First-principles data

rhombohedral lithium chromate (Li2CrO4) in R-3, negative charge carriers (e⁻) by HSE06+SOC (remark: The electrons are so heavy that they may hop rather than move in bands, which the calculation assumes) -> maximum power factor per unit relaxation time (PF/τ) at 300 K 3.6 ×10¹⁰ W/(m K² s), maximum power factor per unit relaxation time (PF/τ) at 600 K 3.3 ×10¹⁰ W/(m K² s), maximum power factor per unit relaxation time (PF/τ) at 900 K 2.9 ×10¹⁰ W/(m K² s)
monoclinic FePTe in P21/c, holes by r2SCAN+SOC (remark: The undoped crystal's own electrons and holes change the coefficient by 10 μV/K or more up to 10¹⁹ per cm³ at 900 K, and the second set's often at heavier doping and lower temperature too. Those values, of which some even have their sign reversed, hang on the gap, and on giving electrons and holes the same relaxation time. r2SCAN usually makes a gap too narrow) -> Seebeck coefficient S at T = 900 K and doping concentration 1e+18 cm⁻³ -198 uV/K, Seebeck coefficient S at T = 900 K and doping concentration 1e+19 cm⁻³ 437 uV/K, Seebeck coefficient S at T = 900 K and doping concentration 1e+20 cm⁻³ 447 uV/K, Seebeck coefficient S at T = 900 K and doping concentration 1e+21 cm⁻³ 253 uV/K
orthorhombic CoO6Pt3 in Cmmm, at 300 K by r2SCAN+U -> lattice thermal conductivity along the a axis within a single 100 nm grain 12 W m⁻¹ K⁻¹, κ_L along b in a single 100 nm grain 10 W m⁻¹ K⁻¹, lattice thermal conductivity along the c axis within a single 100 nm grain 20 W m⁻¹ K⁻¹
hexagonal praseodymium bromide (PrBr3) in P63/m, at 600 K by r2SCAN+rVV10 -> κ_L,a 0.77 W m⁻¹ K⁻¹, LTC along the b-axis 0.77 W m⁻¹ K⁻¹, lattice thermal conductivity along the c axis 1.5 W m⁻¹ K⁻¹
NTi2Zn MAX phase, at 600 K by DFT-r2SCAN -> frequency ω at which the normalized cumulative κ_L reaches 50% 108 cm⁻¹, frequency ω at which the normalized cumulative κ_L reaches 90% 233 cm⁻¹
orthorhombic In2STe2 in Imm2, at 600 K by r2SCAN+rVV10 -> median group speed of heat-carrying modes in the direction of best heat conduction 1.3 km/s, median relaxation time of heat-carrying phonons along the highest-κ direction 8.3 ps
triclinic CoLu2O14S2Te2 in P-1 by DFT-HSE06 -> high-frequency dielectric constant 3.07, refraction index 1.75, birefringence magnitude 0.115, below-bandgap Fresnel reflectance 0.075, electronic dipole polarizability 29.0 Å³ per formula unit
tetragonal Cu2KSe2 in I4/mmm by DFT-r2SCAN -> electron–phonon mass-enhancement parameter λ 0.24, share of the total EPC constant due to the three lowest-frequency phonon branches 45 %, SC transition temperature (Tc) 0.00 K, T_c^aniso 0.00 K, phonon-enhanced Sommerfeld coefficient 7.5 mJ/(K² mol of formula units), N_↑(E_F) + N_↓(E_F) 0.51 per eV per atom
monoclinic Ba2F4O3W in Cc, negative charge carriers (e⁻) by HSE06+SOC -> Seebeck coefficient S at T = 300 K and doping concentration 1e+18 cm⁻³ -707 uV/K, Seebeck coefficient S at T = 300 K and doping concentration 1e+19 cm⁻³ -508 uV/K, Seebeck coefficient S at T = 300 K and doping concentration 1e+20 cm⁻³ -310 uV/K, Seebeck coefficient S at T = 300 K and doping concentration 1e+21 cm⁻³ -107 uV/K
Li2BaBe4O6 in P4/ncc by DFT-r2SCAN -> Li-projected mean phonon frequency 419 cm⁻¹, Ba-projected mean phonon frequency 107 cm⁻¹, Be-projected mean phonon frequency 665 cm⁻¹, O-projected mean phonon frequency 467 cm⁻¹
ScV(PO4)2 in C2/m, at 300 K by r2SCAN+U -> κ_L,a 9.9 W m⁻¹ K⁻¹, LTC along the b-axis 16 W m⁻¹ K⁻¹, lattice thermal conductivity along the c axis 11 W m⁻¹ K⁻¹
cubic B6Co20Mn3 in Fm-3m by DFT-PBEsol -> majority-spin plasma energy 1.4 eV, electron-phonon coupling strength in the majority-spin channel 0.41, transport EPC parameter in the majority spin channel 0.43, plasma frequency of the minority-spin carriers 1.0 eV, minority-spin density of states at the Fermi level 0.62 per eV per atom, electron-phonon coupling strength in the minority spin channel 0.63
orthorhombic Cl3Gd2N in Pbcn by r2SCAN and HSE06 -> low-frequency dielectric constant 11.6
monoclinic Ba2CaGa2P4 in C2/m by HSE06+SOC -> intrinsic electrical conductivity divided by the relaxation time at 600 K 0.0029 ×10¹⁸ per Ω m s, intrinsic electrical conductivity divided by the relaxation time at 900 K 0.083 ×10¹⁸ per Ω m s
monoclinic HfSSe in P21/m, at 300 K by r2SCAN+rVV10 -> lattice thermal conductivity 9.2 W m⁻¹ K⁻¹, isotopically pure lattice thermal conductivity 9.3 W m⁻¹ K⁻¹, lattice thermal conductivity at a crystallite size of 100 nm 4.9 W m⁻¹ K⁻¹, lattice thermal diffusivity 5.7 mm²/s, isochoric heat capacity per unit volume 1.61 MJ/(m³ K), mode-heat-capacity-weighted average anharmonic linewidth as a percentage of frequency 3.3
monoclinic AgAlSeTe in Cc by r2SCAN+SOC -> thermoelectric power of the undoped crystal at 900 K -716 uV/K
cubic Ba3Br2Fe2O5 in I213 by r2SCAN+U -> atomic volume 21.4 Å^3/atom; vs observed: volume = 20.86 Å³/atom (diffraction)
monoclinic FeNbTe3 in P21/m by PBEsol+U -> high-frequency dielectric constant 29.5, phonon contribution to the static permittivity 0.99, refraction index 5.43, birefringence magnitude 2.781, below-bandgap Fresnel reflectance 0.475, electronic dipole polarizability 29.1 Å³ per formula unit
orthorhombic copper germanium selenide in Imm2, holes by r2SCAN+SOC (remark: The undoped crystal's own electrons and holes change the coefficient by 10 μV/K or more up to 10²¹ per cm³ at 300 K, up to 10²¹ at 600 K and up to 10²¹ at 900 K, and the second set's often at heavier doping and lower temperature too. Those values, of which some even have their sign reversed, hang on the overlap, and on giving electrons and holes the same relaxation time. r2SCAN can close a real gap) -> Seebeck coefficient S at T = 900 K and doping concentration 1e+18 cm⁻³ -12 uV/K, Seebeck coefficient S at T = 900 K and doping concentration 1e+19 cm⁻³ -11 uV/K, Seebeck coefficient S at T = 900 K and doping concentration 1e+20 cm⁻³ -4 uV/K, Seebeck coefficient S at T = 900 K and doping concentration 1e+21 cm⁻³ 54 uV/K
orthorhombic scandium tantalate (ScTaO4) in Pnc2 by DFT-r2SCAN -> NLO coefficient d_powder 2.68 pm/V, maximum SHG coefficient d for parallel pump and harmonic polarizations 3.60 pm/V, Miller's delta 0.052 pm/V
tetragonal BeHgS2 in I-42d by DFT-r2SCAN -> average second-order on-site IFC of Hg atoms 75 N/m, average second-order on-site IFC of Be atoms 123 N/m, average second-order on-site IFC of S atoms 149 N/m
triclinic FO4RhS in P-1, at 300 K by DFT-r2SCAN -> lattice thermal conductivity along the a axis within a single 100 nm grain 3.8 W m⁻¹ K⁻¹, κ_L along b in a single 100 nm grain 5.1 W m⁻¹ K⁻¹, lattice thermal conductivity along the c axis within a single 100 nm grain 4.1 W m⁻¹ K⁻¹
orthorhombic BaCuLaSe2Te in Cmcm by r2SCAN+rVV10 and r2SCAN -> most intense Raman peak 53 cm⁻¹, Raman peak area percent (strongest line) 35, Raman efficiency of the strongest peak 370 ×10⁻⁹ per cm per sr, differential Raman cross section per unit volume summed over all lines 1100 ×10⁻⁹ per cm per sr, ⟨ε_∞⟩ 6.65
orthorhombic lithium iron nitride (Li3FeN2) in Ibam by DFT-r2SCAN -> energy above the hull (EAH) 0.0 meV per atom, cohesive energy E_c 3.73 eV/atom, mass density 3.16 g/cc